DFT results

Y₄Co₂Sn₅ [C2/m, no. 12] / r²SCAN / lattice parameter along the a axis: 13.81 Å / b-axis length: 4.424 Å / c lattice constant: 10.57 Å / ρ: 6.950 g cm⁻³ / mean distance to the closest neighbouring atom: 2.749 Å / interaxial angle β in the conventional cell: 127.9 degrees
ordered K₀.₅Rb₀.₅UO₃ [Fm3̄m, no. 225] / PBEsol / lattice parameter along the a axis: 8.594 Å / ρ: 7.290 g cm⁻³ / mean distance to the closest neighbouring atom: 2.326 Å / shortest Rb–X distance (X in the first shell): 3.038 Å / longest Rb bond length in the first coordination shell: 3.038 Å
In7GaSe4S4 [P3m1], -3% biaxial strain in the (0001) plane / r2SCAN+D3(BJ) / lattice parameter along the a axis: 3.790 Å / c lattice constant: 33.74 Å / ρ: 5.213 g cm⁻³ / mean distance to the closest neighbouring atom: 2.535 Å / shortest Ga–X distance (X in the first shell): 2.397 Å / longest Ga bond length in the first coordination shell: 2.613 Å
Cu3PS4 [I-42m] / r²SCAN / lattice parameter along the a axis: 5.187 Å / c lattice constant: 10.19 Å / ρ: 4.239 g cm⁻³ / mean distance to the closest neighbouring atom: 2.162 Å
Ba₂ScBiN₆ [P4/mmm, no. 123], ε_[110] = +1.6%, uniaxial / r²SCAN / lattice parameter along the a axis: 4.348 Å / c lattice constant: 8.564 Å / ρ: 6.285 g cm⁻³ / mean distance to the closest neighbouring atom: 2.326 Å / shortest Sc–X distance (X in the first shell): 2.124 Å / longest Sc bond length in the first coordination shell: 2.174 Å
Mo₂As₃ [C2/m, no. 12], -0.8% equibiaxial strain in (001) / r²SCAN / lattice parameter along the a axis: 13.30 Å / b-axis length: 3.248 Å / c lattice constant: 9.656 Å / ρ: 8.033 g cm⁻³ / mean distance to the closest neighbouring atom: 2.503 Å / shortest Mo–X distance (X in the first shell): 2.500 Å; vs lab value: Mo2As3 (C2/m): b = 3.235, c = 9.643 Å (quoted from ICSD 43184, on the paper's own axes)
BaLaTi₂O₆ [P4/mmm, no. 123] / r²SCAN / lattice parameter along the a axis: 3.974 Å / c lattice constant: 7.907 Å / ρ: 6.222 g cm⁻³ / mean distance to the closest neighbouring atom: 2.134 Å
TaV₅Nb [P1̄, no. 2], at 5 GPa / r²SCAN / lattice parameter along the a axis: 5.320 Å / b-axis length: 6.796 Å / c lattice constant: 6.853 Å / ρ: 8.746 g cm⁻³ / mean distance to the closest neighbouring atom: 2.534 Å / shortest V–X distance (X in the first shell): 2.479 Å
Cu [Im-3m], at 2 GPa / r²SCAN / lattice parameter along the a axis: 2.830 Å / ρ: 9.307 g cm⁻³ / mean distance to the closest neighbouring atom: 2.451 Å / mean distance d_avg of the 8 nearest atoms from the Cu site: 2.451 Å; vs lab value: Cu (Fm-3m) at ambient pressure: density 8900 kg/m³ (300 K)
TaTiVSnS₈ [P2/m, no. 10] / r2SCAN+D3(BJ) / lattice parameter along the a axis: 6.061 Å / b-axis length: 3.460 Å / c lattice constant: 11.58 Å / ρ: 4.480 g cm⁻³ / mean distance to the closest neighbouring atom: 2.445 Å / interaxial angle β in the conventional cell: 90.39 degrees
Pb2Se3 [R-3c], +1% biaxial strain in the (0001) plane / r2SCAN+rVV10 / lattice parameter along the a axis: 7.382 Å / c lattice constant: 19.48 Å / ρ: 7.058 g cm⁻³ / mean distance to the closest neighbouring atom: 2.880 Å / shortest Se–X distance (X in the first shell): 2.880 Å / longest Se bond length in the first coordination shell: 2.980 Å
MgPb3S2Se2 [R3m] / r²SCAN / lattice parameter along the a axis: 4.149 Å / c lattice constant: 41.45 Å / ρ: 6.997 g cm⁻³ / mean distance to the closest neighbouring atom: 2.904 Å
NaTaI6 [C2/m], +1% biaxial strain in the (010) plane / HSE06+D3 / lattice parameter along the a axis: 7.659 Å / b-axis length: 12.39 Å / c lattice constant: 7.403 Å / ρ: 4.843 g cm⁻³ / mean distance to the closest neighbouring atom: 2.790 Å / shortest Na–X distance (X in the first shell): 3.137 Å
ordered Zr₀.₅Ti₀.₅S₀.₅Se₁.₅ [Pm, no. 6], ε_[001] = +1%, uniaxial / r2SCAN+rVV10 / lattice parameter along the a axis: 6.047 Å / b-axis length: 3.635 Å / c lattice constant: 6.375 Å / ρ: 4.835 g cm⁻³ / mean distance to the closest neighbouring atom: 2.534 Å / shortest S–X distance (X in the first shell): 2.449 Å
WRu₆Ti₅ [Cmmm, no. 65] / r²SCAN / lattice parameter along the a axis: 4.343 Å / b-axis length: 13.03 Å / c lattice constant: 6.138 Å / ρ: 9.849 g cm⁻³ / mean distance to the closest neighbouring atom: 2.655 Å
Cr₃Al₄ [I4/mmm, no. 139], -1.6% equibiaxial strain in (001) / PBEsol / lattice parameter along the a axis: 2.943 Å / c lattice constant: 21.09 Å / ρ: 4.798 g cm⁻³ / mean distance to the closest neighbouring atom: 2.501 Å / shortest Cr–X distance (X in the first shell): 2.407 Å / longest Cr bond length in the first coordination shell: 2.667 Å